Computed values

When LiTi2O4 (Fd-3m) is measured, the volume is 10.55 Å³/atom (diffraction).
Task: estimate the r2SCAN+D4 result for spinel LiTi₂O₄.
Answer: atomic volume 10.5 Å3/atom

As measured, TbVO4 (I41/amd) has a volume of 13.58 Å³/atom (diffraction).
Task: estimate the PBEsol, at 300 K with vibrations, on the crystal relaxed again in that result for zircon terbium orthovanadate.
Answer: atomic volume 13.4 Å3/atom

In experiments on Sc5Pb3 (P63/mcm), the formation enthalpy is -490.4 kJ/mol (high-temperature direct synthesis calorimetry).
Task: estimate the vdW-DF-cx result for Sc₅Pb₃ (P6₃/mcm, No. 193).
Answer: formation energy -0.53 eV atom⁻¹

Task: estimate the rVV10 result for Ba₃ThSe₇ (Imm2, No. 44).
Answer: lattice parameter a 5.886 Å, b lattice parameter 12.613 Å and unit cell dimension c 9.636 Å